Calculated properties

Compound & Symmetry & Case & Theory & Remark & Result & observed \\
\hline
Td-TaIrTe$_{4}$ & - & - & MACE-MPA-0+D3(BJ) (machine-learned potential) & - & formation energy per atom -0.35 eV/atom & - \\
wurtzite AlN & P63mc & - & DFT-PBE & - & electron band mass 0.29 m_0 & - \\
ordered KBr$_{0.5}$I$_{0.5}$ & P4/mmm & - & DFT-PBE & doubtful & hole effective mass m$_{h}$* harmonically averaged over directions 0.934 m_0 & - \\
ordered Hf$_{0.5}$Zr$_{0.5}$O$_{2}$ & R$\bar{3}$m & under an applied pressure of 4.5 GPa & AM05 & - & calculated VBM–CBM gap 3.41 eV & - \\
NbWO$_{5}$ & I4mm & - & SevenNet-l3i5 (machine-learned potential) & - & volume per atom 19.3 A^3/atom & - \\
Mo2Se3Te & Imm2 & - & HSE03 & - & calculated direct band gap 1.091 eV & Mo2Se3Te (alloy, P63/mmc): optical gap = 1.42 eV (1 layer, photoluminescence peak) \\
AgInBr$_{4}$ & P3m1 & - & HSEsol & - & calculated VBM–CBM gap 0.00 eV & - \\
ScY$_{2}$InO$_{6}$ & R3 & - & DFT (LDA) & - & volume per atom 12.7 A^3/atom & - \\
Ti$_{7}$Cu$_{3}$Al$_{4}$ & P4mm & (001) in-plane biaxial strain of -2% & EAM (force field) & - & volume per atom 16.1 A^3/atom & - \\
AuCuSnBi & P3m1 & - & DFT-PBE & - & bulk modulus B 73 GPa & - \\
WMoP3N & Cm & - & PET-MAD-S 1.6 (machine-learned potential) & - & formation energy per atom -0.28 eV/atom & - \\
Li$_{8}$SnO$_{6}$ & R$\bar{3}$ & (10$\bar{1}$0) in-plane biaxial strain of -2% & PET-OMat-S (machine-learned potential) & - & total energy per atom referenced to zero strain 4.375 meV per atom; average of the two in-plane principal stresses (tension taken as positive) -4.001 GPa & - \\
Cd$_{4}$P$_{6}$ICl & C2 & (010)-plane biaxial strain: +1.6%, cell clamped out of plane & GLLB-SC & - & electron band mass 0.34 m_0 & - \\
AgInSe2 & P4/mmm & on the lattice of AgBiSe2 & DFT (LDA) & doubtful & average Fermi velocity 7.342 10⁵ m/s & - \\
AgCuCoSn & F$\bar{4}$3m & under an applied pressure of 7.5 GPa & DFT-PBEsol & doubtful & net spin moment 0.00 μB per atom & - \\
B2 CoFe & Pm-3m & +2% uniaxial strain along [111] & WC & - & net spin moment 2.22 μB per atom & CoFe (Pm-3m): net moment = 2.42 μB/atom (at room temperature, by vibrating sample magnetometry, on an annealed powder) \\
MnNbO4 & I-4m2 & - & DFT-PBE & - & volume per atom 12.4 A^3/atom & - \\
AgGaO$_{2}$ & R$\bar{3}$m & at the lattice parameters of AgInO$_{2}$ & vdW-DF-cx & - & min. optical phonon freq. at Γ (imag. as negative) 76.14 cm⁻¹ & - \\
ordered ZnS$_{0.6}$Se$_{0.4}$ & R3m & (10$\bar{1}$0) in-plane biaxial strain of -1.5% & DFT (LDA) & - & total energy per atom referenced to zero strain 4.178 meV per atom; average of the two in-plane principal stresses (tension taken as positive) -2.111 GPa & - \\
YGaAlN3 & Imm2 & - & DFT-PBEsol & - & maximum distance from Y to its first-shell neighbors 2.333 angstrom & - \\
HLuO$_{2}$ & Pmn2$_{1}$ & - & r²SCAN+D4+SOC & - & volume per atom 10.8 A^3/atom & - \\
cubic Li$_{3}$Bi & - & - & DFT (LDA) & - & volume per atom 17.6 A^3/atom & - \\
Sr$_{2}$SnNbO$_{6}$ & P4/mmm & under an applied pressure of 9 GPa & DFT (LDA) & - & average DOS within approximately ±0.2 eV of the Fermi level 0.314 states/eV per atom & - \\
Cs$_{2}$ZrBr$_{3}$I$_{3}$ & R3m & (0001) in-plane biaxial strain of +3% & DFT-r2SCAN & - & ε$_{zz}$ (z normal to the (0001) plane) -1.655 % & - \\